Calculated properties

crystal  space group  case  method  remark  result  measured
CSi3  P-6m2  -  rMS-RPBEl  -  atomic volume 15.0 Å³/atom  -
Ti2AgH2  I4/mmm  -  OFR2  -  atomic volume 10.8 Å³/atom  -
Li2AlH5  P4/mmm  -  LDA  -  computed minimum direct band gap 1.519 eV  -
Ga3Al5P8  P3m1  -  HSE06  -  computed minimum direct band gap 2.571 eV  -
K2Ca2I5Br  Amm2  -  PBEsol  -  longitudinal wave velocity of the polycrystalline aggregate 2.707 km/s; polycrystalline transverse sound velocity 1.471 km/s; elastic-constant Debye temperature TD 146.0 K  -
SiGeN2O  P1  -0.75% (001) biaxial strain  PBEsol  -  atomic volume 12.2 Å³/atom  -
InN  -  [1-100]–[0001] shear strain: +4.5%  r2SCAN  without LO-TO splitting  ω_max(Γ) 573 cm-1  InN (F-43m): highest zone-centre phonon = 457 cm⁻¹ (film, Raman scattering)
La2Lu2S4TeSe  C2  -  r2SCAN  doubtful  hole effective mass (harmonic mean over directions) 1.016 m₀  -
La2ScSnN  P4/mmm  -  PBEsol  -  C44 58.00 GPa; polarization-averaged intraband plasma energy 3.302 eV; intraband plasma frequency ωp (E ∥ ab) 3.113 eV; unscreened plasma frequency along c 3.651 eV; ⟨ρλ⟩ (orientational average) 14.28 10⁻¹⁶ Ω m²; in-plane ρλ product 15.22 10⁻¹⁶ Ω m²  -
Sc2HfCu  P4/mmm  [001] axis strained uniaxially by +1%  r2SCAN  -  DOS within ~0.2 eV of EF 1.020 states/eV per atom; mean magnitude of the group velocity on the Fermi surface 2.857 10⁵ m/s; strain energy 0.543 meV atom⁻¹; uniaxial tensile stress (negative in compression) 0.961 GPa  -
Mg2ScSn  P4/mmm  -  PET-OMAD-S (machine-learned potential)  -  C44 46.19 GPa; VRH Poisson's ratio 0.199; longitudinal wave velocity of the polycrystalline aggregate 5.081 km/s; polycrystalline transverse sound velocity 3.114 km/s; elastic-constant Debye temperature TD 370.3 K  -
YV2Ge2  I4/mmm  -  PET-OMat-S (machine-learned potential)  -  atomic volume 17.5 Å³/atom  -
TaMo3  Fm-3m  -  PBEsol  -  lowest ω_opt(Γ) (< 0 if imaginary) 191.7 cm-1  -
Cs2Li4AsSb  Pmm2  -  PBEsol  -  electron effective mass 0.22 m₀  -
tetragonal TlInTe2  I4/mcm  -  HSE06  -  atomic volume 34.0 Å³/atom  volume = 32.38 Å³/atom (diffraction)
Sc2RuPd  Fm-3m  -  PBEsol  -  DOS within ~0.2 eV of EF 0.372 states/eV per atom; mean magnitude of the group velocity on the Fermi surface 4.896 10⁵ m/s; polarization-averaged intraband plasma energy 4.254 eV; ⟨ρλ⟩ (orientational average) 16.44 10⁻¹⁶ Ω m²  -
TiW2O8  P-3m1  using the HfW2O8 cell parameters  HISS  -  computed band gap 4.58 eV  -
Sn3STe5  R3  -  rVV10  -  atomic volume 31.2 Å³/atom  -
NiIr2  P-3m1  -  PBEsol  -  ρ 18.83 g/cm³; mean NN distance 2.568 Å; unit cell dimension a 2.671 Å; lattice parameter c 6.326 Å; mean distance between the nickel site and the 12 closest atoms 2.619 Å  -
GeSb2STe3  R3m  -  HISS+SOC  doubtful: the gap is so narrow that the bands may be crossed or inverted  computed band gap 0.09 eV  -
SiO2  C2  -  PBEsol  without LO-TO splitting  ω_max(Γ) 1174 cm-1  SiO2 (P42/mnm): highest zone-centre phonon = 966.2 cm⁻¹ (Raman)
LiAlTe2  P-3m1  -  HSE06  -  computed minimum direct band gap 1.908 eV; hole effective mass (harmonic mean over directions) 0.335 m₀  -
CdSbP  C2  [100] axis strained uniaxially by +1%  HSE06  -  atomic volume 27.0 Å³/atom  -
ScCu4In  F-43m  -  revTPSS  doubtful: it includes the strain energy of another functional's geometry  E_f -0.29 eV/atom  -